{"compound": "La3MnAlS7", "space_group": "#173", "method": "DFT-r2SCAN", "volume per atom [Å³/atom]": 23}
{"compound": "diamond (carbon)", "method": "DFT-r2SCAN", "volume per atom [Å³/atom]": 6, "experiment": "volume = 5.67 Å³/atom (313 K, diffraction)"}
{"compound": "Li2Ca2MgSn2Te6", "space_group": "#160", "method": "r2SCAN+rVV10", "volume per atom [Å³/atom]": 30}
{"compound": "CaY2HfSe6", "space_group": "#43", "method": "r2SCAN+rVV10", "volume per atom [Å³/atom]": 27}
{"compound": "O3-NaTiO2", "method": "DFT (LDA)", "volume per atom [Å³/atom]": 10}
{"compound": "chalcopyrite magnesium silicon phosphide", "method": "HSEsol", "volume per atom [Å³/atom]": 20, "experiment": "volume = 20.65 Å³/atom (diffraction)"}
{"compound": "Ir3PtSn4", "space_group": "#194", "method": "DFT-r2SCAN", "volume per atom [Å³/atom]": 20}
{"compound": "Zr2PdC", "space_group": "#63", "method": "DFT-PBEsol", "volume per atom [Å³/atom]": 16}
{"compound": "CaLu2O4", "space_group": "P4122", "method": "DFT-r2SCAN", "volume per atom [Å³/atom]": 15, "experiment": "CaLu2O4 (Pnma): volume = 13.29 Å³/atom (diffraction)"}
{"compound": "Ca3MoO6", "space_group": "#148", "method": "DFT-PBEsol", "volume per atom [Å³/atom]": 14}
{"compound": "manganic phosphate", "space_group": "#15", "method": "r2SCAN+U", "volume per atom [Å³/atom]": 11}
{"compound": "U4Zr5C9", "space_group": "P-31m", "method": "DFT-r2SCAN", "volume per atom [Å³/atom]": 14}